## orthorhombic Mo1 N2 Ta1 (space group Imm2)
DFT (r2SCAN) results
ρ: 12.08 g/cm3
avg. NN distance r_NN: 2.183 Å
length of lattice vector a: 2.924 Å
unit-cell parameter b: 5.712 Å
c-axis length: 5.017 Å
average Mo-site bond length (6 nearest neighbors): 2.210 Å

## cubic Al1 Ga1 Mo6 (space group Pm-3)
DFT (PBE) results
ρ: 9.128 g/cm3
avg. NN distance r_NN: 2.553 Å
length of lattice vector a: 4.964 Å
average Ga-site bond length (12 nearest neighbors): 2.776 Å

## cubic Al1 Pt1 Ta6 (space group Pm-3)
DFT (PBEsol) results
ρ: 15.97 g/cm3
avg. NN distance r_NN: 2.640 Å
length of lattice vector a: 5.142 Å
average Ta-site bond length (14 nearest neighbors): 2.988 Å

## shandite-type Ni3Sn2S2 (space group R-3m)
DFT (PBE) results
ρ: 6.736 g/cm3
avg. NN distance r_NN: 2.346 Å
length of lattice vector a: 5.555 Å
c-axis length: 13.22 Å
average distance from the Sn site to the atoms in its nearest-neighbour shell: 2.776 Å
experimental value: density = 6.97 g/cm³ (rhombohedral, calculated from X-ray cell), a = 5.464, c = 13.196 Å (diffraction)

## rhombohedral Ga2 In1 N3 (space group R3)
DFT (r2SCAN) results
ρ: 6.423 g/cm3
avg. NN distance r_NN: 1.980 Å
length of lattice vector a: 5.732 Å
c-axis length: 16.15 Å
average In-site bond length (4 nearest neighbors): 2.124 Å

## TiW2VSi4 (space group Pmm2)
DFT (PBE) results
ρ: 8.242 g/cm3
avg. NN distance r_NN: 2.556 Å
length of lattice vector a: 2.954 Å
unit-cell parameter b: 7.725 Å
c-axis length: 5.111 Å
average V-site bond length (12 nearest neighbors): 2.754 Å

## Li2GeWSe6 (space group R3)
DFT (PBEsol) results
ρ: 5.657 g/cm3
avg. NN distance r_NN: 2.464 Å
length of lattice vector a: 6.493 Å
c-axis length: 17.95 Å
average Se-site bond length (4 nearest neighbors): 2.630 Å

## tetragonal O5 Ru1 W1 (space group I4mm)
DFT (PBEsol) results
ρ: 5.133 g/cm3
avg. NN distance r_NN: 1.852 Å
length of lattice vector a: 5.220 Å
average Ru-site bond length (5 nearest neighbors): 1.884 Å

## TiSiC2 (space group Pm), Pm order with 67% unlike pairs
DFT (PBEsol) results
ρ: 3.571 g/cm3
avg. NN distance r_NN: 1.936 Å

## VFeNi6 (space group Fm-3m)
DFT (PBEsol) results
ρ: 8.879 g/cm3
avg. NN distance r_NN: 2.476 Å
length of lattice vector a: 7.002 Å
average V-site bond length (12 nearest neighbors): 2.476 Å

## cubic In1 Li2 Pb1 (space group Fm-3m)
DFT (PBEsol) results
ρ: 6.931 g/cm3
avg. NN distance r_NN: 2.968 Å
length of lattice vector a: 6.853 Å
average In-site bond length (8 nearest neighbors): 2.968 Å

## orthorhombic Bi1 O6 Pb1 Sr1 Ta1 (space group Amm2), Amm2 ordering, 0% unlike pairs
DFT (PBEsol) results
ρ: 7.837 g/cm3
avg. NN distance r_NN: 2.076 Å
length of lattice vector a: 16.23 Å
unit-cell parameter b: 6.259 Å
c-axis length: 6.512 Å

## cubic Re1 Ru1 Ti2 (space group Fm-3m)
DFT (PBE) results
ρ: 10.68 g/cm3
avg. NN distance r_NN: 2.684 Å
length of lattice vector a: 6.199 Å
average Ti-site bond length (8 nearest neighbors): 2.684 Å

## B2 NiAl (space group Pm-3m), -0.8% biaxial strain in the (110) plane
DFT (PBEsol) results
ρ: 6.128 g/cm3
avg. NN distance r_NN: 2.459 Å
shortest center-to-vertex distance in the Al coordination polyhedron: 2.459 Å
d_max from Al to its first coordination shell: 2.482 Å
out-of-plane strain ε_⊥ for the (110) orientation: 0.554 %
experimental value: unstrained NiAl (Pm-3m): density = 5.86 g/cm³

## trigonal Al1 As2 B1 (space group P-3m1)
DFT (r2SCAN) results
ρ: 5.099 g/cm3
avg. NN distance r_NN: 2.423 Å
length of lattice vector a: 3.429 Å
c-axis length: 6.000 Å
average B-site bond length (6 nearest neighbors): 2.357 Å

## orthorhombic C3 Nb2 Ta1 (space group Immm)
DFT (PBE) results
ρ: 9.927 g/cm3
avg. NN distance r_NN: 2.232 Å
length of lattice vector a: 3.168 Å
unit-cell parameter b: 4.473 Å
c-axis length: 9.509 Å
average Nb-site bond length (6 nearest neighbors): 2.244 Å

## hexagonal Ag3 Au3 Sn2 (space group P-6m2)
DFT (PBEsol) results
ρ: 12.99 g/cm3
avg. NN distance r_NN: 2.934 Å
length of lattice vector a: 5.960 Å
c-axis length: 4.789 Å
average Ag-site bond length (12 nearest neighbors): 2.960 Å

## monoclinic N4 Ti3 Zr1 (space group C2/m)
DFT (r2SCAN) results
ρ: 5.911 g/cm3
avg. NN distance r_NN: 2.112 Å
length of lattice vector a: 10.16 Å
unit-cell parameter b: 3.064 Å
c-axis length: 5.332 Å
lattice angle β of the conventional cell: 99.95 deg

## PbRuO3 (space group Pm-3m)
DFT (PBEsol) results
ρ: 9.752 g/cm3
avg. NN distance r_NN: 2.127 Å
length of lattice vector a: 3.929 Å
average Pb-site bond length (12 nearest neighbors): 2.778 Å

## monoclinic Fe1 Mn3 Te4 (space group C2/m)
DFT (PBE) results
ρ: 6.760 g/cm3
avg. NN distance r_NN: 2.805 Å
length of lattice vector a: 14.26 Å
unit-cell parameter b: 4.100 Å
c-axis length: 7.029 Å
lattice angle β of the conventional cell: 119.1 deg

## Mg4Cl5F3 (space group P-43m)
DFT (r2SCAN) results
ρ: 2.714 g/cm3
avg. NN distance r_NN: 2.524 Å
length of lattice vector a: 5.875 Å
average Mg-site bond length (8 nearest neighbors): 2.545 Å

## ZnTe (space group F-43m), -3% uniaxial strain along [110]
DFT (PBE) results
ρ: 5.512 g/cm3
avg. NN distance r_NN: 2.655 Å
shortest center-to-vertex distance in the Te coordination polyhedron: 2.655 Å
d_max from Te to its first coordination shell: 2.673 Å
mean strain normal to the load axis: 0.797 %
experimental value: unstrained ZnTe (F-43m): density = 5.51 g/cm³ (300 K)

## zinc-blende GaP, +1% strain applied along the [110] axis
DFT (PBEsol) results
ρ: 4.126 g/cm3
avg. NN distance r_NN: 2.358 Å
shortest center-to-vertex distance in the Ga coordination polyhedron: 2.358 Å
d_max from Ga to its first coordination shell: 2.365 Å
mean strain normal to the load axis: -0.230 %
experimental value: unstrained GaP (F-43m): density = 4.13 g/cm³ (theoretical density)

## trigonal Mg1 O2 Zn1 (space group P3m1)
DFT (PBE) results
ρ: 4.118 g/cm3
avg. NN distance r_NN: 1.996 Å
length of lattice vector a: 3.300 Å
c-axis length: 5.204 Å
shortest interatomic distance involving Zn: 2.005 Å